Calculated properties

Task: estimate the PBE result for niobium phosphide [I4$_{1}$md] (remark: without LO-TO splitting).
Answer: highest phonon wavenumber at q = 0 (without LO–TO splitting) 382 cm^-1
In experiments on it, the highest zone-centre phonon is 391 cm⁻¹ (single crystal, Raman at room temperature).

Task: estimate the MACE-MPA-0 (machine-learned potential) result for Cu1 Ga1 O6 Ti2 [P4/mmm] (remark: without LO-TO splitting).
Answer: highest phonon wavenumber at q = 0 (without LO–TO splitting) 783 cm^-1

Task: estimate the PBE result for CaCrO4 [I41/amd] (+1.5% biaxial strain in the (001) plane, other dimensions held) (remark: without LO-TO splitting).
Answer: highest phonon wavenumber at q = 0 (without LO–TO splitting) 904 cm^-1

Task: estimate the SevenNet-l3i5 (machine-learned potential) result for Ga2 In1 O6 Y1 [R3] (remark: without LO-TO splitting).
Answer: highest phonon wavenumber at q = 0 (without LO–TO splitting) 606 cm^-1